{"compound": "La4Ti3O12", "space_group": "R-3", "method": "PBE0", "calculated minimum direct band gap [eV]": 5.364, "experiment": "band gap 3.9 eV (powder, diffuse reflectance)"}
{"compound": "ordered Mo0.75W0.25Te2", "space_group": "Imm2", "system": "+1.5% equibiaxial strain in (010)", "method": "r2SCANh", "calculated minimum direct band gap [eV]": 1.319}